We ran HSE06 on HgMgSe₆Te₄Zn₈ (C2, no. 5) and found that its volumetric mass density is 5.467 g/cm^3, its mean NN distance is 2.539 Å, its unit cell dimension a is 5.935 Å, its b is 29.87 Å, its c lattice constant is 5.934 Å and its lattice parameter β (conventional cell) is 90.24 degrees.
When Mg₂N₄PV (Fmm2, no. 42) is calculated with r2SCAN, the magnetic moment per atom is 0.0 μ_B/atom.
We ran optB88-vdW on BiGeScSe₂Y₃ (Pm, no. 6) and found that its E_f is -1.4 eV/atom.
When C₈H₁₈N₂Te₄ (C2/m, no. 12) (ε_biax = +1.5% in the (100) plane) is calculated with r²SCAN+D3(BJ), the longest H–X distance (X = first-shell neighbor) is 1.096 Å.
Experiment gives Cu3As (P-3c1) a volume of 13.48 Å³/atom (diffraction). When tricopper arsenide (Pm3̄n, no. 223) is calculated with r2SCAN, the average volume per atom is 13 Å^3/atom.
We ran MACE-MPA-0 (machine-learned potential) on Cu₃Se₂Te₂V (R3m, no. 160) and found that its E_f is -0.4 eV/atom.
When silver gallium diselenide (Ibam, no. 72) is calculated with rev-vdW-DF2 (remark: doubtful), the hole effective mass mh* harmonically averaged over directions is 0.770 m_e.
We ran BLYP on AlB₂N₂Sb (P3m1, no. 156) and found that its E_f is 0.1 eV/atom.
We ran HSE06 on Y2Cu4As5 (I4/mmm) (+1.6% uniaxial strain along [110]) and found that its density of states within about 0.4 eV of the Fermi energy is 0.247 states/eV per atom, its strain energy per atom is 1.760 meV/atom and its σ_uniaxial (tensile > 0) is 1.861 GPa.
We ran r²SCAN50 on stannite-type Cu₂HgSiTe₄ (-1% uniaxial deformation along [100]) and found that its calculated bandgap energy is 3.0 eV.
When MoPt intermetallic (Pmma, no. 51) is calculated with HSEsol, the density of states within about 0.2 eV of the Fermi energy is 0.424 states/eV per atom and the mean Fermi velocity ⟨vF⟩ is 5.485 10⁵ m/s.
We ran v2-sregTM on Mo2NiCo (P4/mmm) (remark: doubtful) and found that its density of states within about 0.2 eV of the Fermi energy is 0.902 states/eV per atom and its mean Fermi velocity ⟨vF⟩ is 3.169 10⁵ m/s.